Calculated properties

TiMo3As8 (space group #6); r²SCAN; volume: 16.9 Å³ per atom
La4WSe2S (space group Fmmm); SevenNet-l3i5 (machine-learned potential) (remark: without LO-TO splitting); highest zone-center phonon frequency: 231 cm⁻¹
Ge2ZrSnO6 (space group #123); r²SCAN (remark: doubtful); hole mass (harmonic mean over directions): 1.634 m_e
TiMnPt2 (space group #123); PBEsol+DMFT; largest lasting moment of a d shell in the paramagnet: 2.888 μB; largest instantaneous moment of a d shell: 3.242 μB
zinc-blende SnTe; HSE06; theoretical smallest direct gap: 1.144 eV; median energy of the optical transitions: 3.322 eV [observed: SnTe (NaCl type, Fm-3m): band gap 0.18 eV (300 K)]
NbNi5 (space group #12); GAM; volume: 12.0 Å³ per atom
Ta2Mn3Au (space group #194); HSE06; theoretical band gap: 0.00 eV
Ti2NbCo6Ni3 (space group #160); PBEsol; density of states within about 0.4 eV of the Fermi level: 1.124 states/eV per atom; shear modulus (Hill average): 117.1 GPa; Young's modulus (Hill average): 301.7 GPa; elastic constant C11: 399.7 GPa; elastic constant C12: 163.3 GPa; elastic constant C13: 142.7 GPa
BaSrPbRuO6 (space group #216); HSE06 (remark: not the ground state); lowest optical phonon at the zone centre (negative if imaginary): -154.3 cm⁻¹
HfCuPb (space group Pnma), +1% biaxial strain in the (100) plane; MACE-MPA-0 (machine-learned potential) (remark: doubtful: it relaxed to a cell whose proportions differ from the given one's by over 8%); energy relative to the unstrained cell: 1.789 meV/atom; mean in-plane stress, positive in tension: 1.396 GPa
MoReS4 (space group #187); rev-vdW-DF2; density of states within about 0.2 eV of the Fermi level: 0.590 states/eV per atom; spin polarisation near the Fermi level: 8.97 %; largest spin moment on one atom: 0.239 μB
W2V2STe7 (space group #156), -2% equibiaxial strain in (0001); r2SCAN+rVV10; lattice constant a: 3.446 Å; lattice constant c: 28.07 Å; density: 8.024 g/cm³; mean distance to the nearest neighbour: 2.650 Å; shortest distance from Te to its first shell of neighbours: 2.669 Å; longest distance from Te to its first shell of neighbours: 2.727 Å
Sc2VNiO6 (space group #14); PBEsol (remark: doubtful); net magnetic moment: 0.10 μB per atom
C4S6 (space group #14); HSE06+D3(BJ); theoretical band gap: 2.34 eV
In3Te2S2 (space group #12), with the lattice vectors of Y3Te2S2; PBEsol; density of states within about 0.2 eV of the Fermi level: 0.283 states/eV per atom
stannite-type Cu2HgSnTe4, +3% equibiaxial strain in (100); PET-MAD-S 1.6+D3(BJ) (machine-learned potential); volume: 30.3 Å³ per atom
Ta8Co2AlGa (space group #89), -3% equibiaxial strain in (001); PBEsol; volume: 15.4 Å³ per atom
Pb2CSn (space group #40); PBEsol; volume: 25.1 Å³ per atom
TaPtS2Se2 (space group #10), under an applied pressure of 2 GPa; optB88-vdW; theoretical band gap: 0.00 eV
MnPtTe (space group #160), uniaxial ε_[1-100] = -1.5%, ε⊥ = 0; r²SCAN; net magnetic moment: 0.00 μB per atom
Ba3CaAg4Se2Te2F4 (space group I4mm), +2.4% biaxial strain in the (001) plane; SevenNet-l3i5 (machine-learned potential); volume: 23.9 Å³ per atom
Ca2IrNi3P4 (space group #115), under an applied pressure of 8 GPa; HISS+SOC; theoretical band gap: 0.00 eV
C34H30N4S2 (space group P-1); LDA; volume: 8.8 Å³ per atom [observed: volume 10.35 Å³/atom (293 K, diffraction)]
CaZrSi2O7 (space group C2); evGW0@PBEsol; theoretical smallest direct gap: 7.749 eV